DFT results

Q: What does rVV10 give for C₆H₆N₂OS₂ (P2₁, No. 4) (under an applied pressure of 0.5 GPa)?
A: The mean atomic volume is 10.9 Å³/atom.
In the lab, C6H6N2OS2 (P21) at ambient pressure shows a volume of 11.79 Å³/atom (203 K, diffraction).

Task: estimate the rVV10 result for NbSn₂Te₃SSe₂ (Cm, No. 8).
Answer: mean atomic volume 29.6 Å³/atom

Task: estimate the r²SCAN+rVV10 result for TiAgAl3 (P3m1).
Answer: mean atomic volume 17.9 Å³/atom

Q: What does optB88-vdW give for indium tin telluride (InSnTe) (R3̄m, No. 166)?
A: The mean atomic volume is 37.1 Å³/atom.

Task: estimate the PET-OMat-S (machine-learned potential) result for the W-Pd-Ag-Au compound W₂Pd₂AgAu (Imma, No. 74) (under an applied pressure of 4 GPa).
Answer: mean atomic volume 15.9 Å³/atom

Task: estimate the GFN1-xTB (tight binding) result for the Nb-Ru compound Nb₇Ru (Im3̄m, No. 229) (uniaxial strain ε = +4.5% along [001]).
Answer: mean atomic volume 18.3 Å³/atom

Task: estimate the LDA result for HfVS₂Se₂ (P3̄m1, No. 164).
Answer: mean atomic volume 19.3 Å³/atom

Q: What does PBEsol give for thallium nickel selenide (Tl₂Ni₃Se₄) (Fmmm, No. 69)?
A: The mean atomic volume is 20.9 Å³/atom.

Task: estimate the PET-MAD-S 1.6 (machine-learned potential) result for the Zr-Ti-Sn compound ZrTi₆Sn₄ (R3̄m, No. 166) ((0001) biaxial strain, ε = -1%).
Answer: mean atomic volume 19.0 Å³/atom

Q: What does r²SCAN+D3(BJ) give for C₂H₃P (Cmc2₁, No. 36) (remark: doubtful: two programs disagree under rVV10)?
A: The mean atomic volume is 13.2 Å³/atom.

Q: What does CHGNet 0.3.0 (machine-learned potential) give for molybdenum arsenide (Mo₂As₃) (C2/m, No. 12) (uniaxial strain ε = -1% along [001])?
A: The mean atomic volume is 17.6 Å³/atom.

Task: estimate the LDA+U result for cesium vanadium bromide (CsVBr₆) (F4̄3m, No. 216).
Answer: mean atomic volume 31.3 Å³/atom

Task: estimate the SCAN result for cesium chromium telluride (CsCrTe₂) (R3m, No. 160) (under an applied pressure of 0.5 GPa).
Answer: mean atomic volume 32.0 Å³/atom

Q: What does PBEsol give for TiRhCoGa (F-43m)?
A: The mean atomic volume is 13.0 Å³/atom.

Task: estimate the rev-vdW-DF2 result for GeAs2Te4 (R-3m) (-1% biaxial strain in the (0001) plane).
Answer: mean atomic volume 27.6 Å³/atom

Q: What does PBEsol give for MgZn3W4O16 (C2)?
A: The mean atomic volume is 11.0 Å³/atom.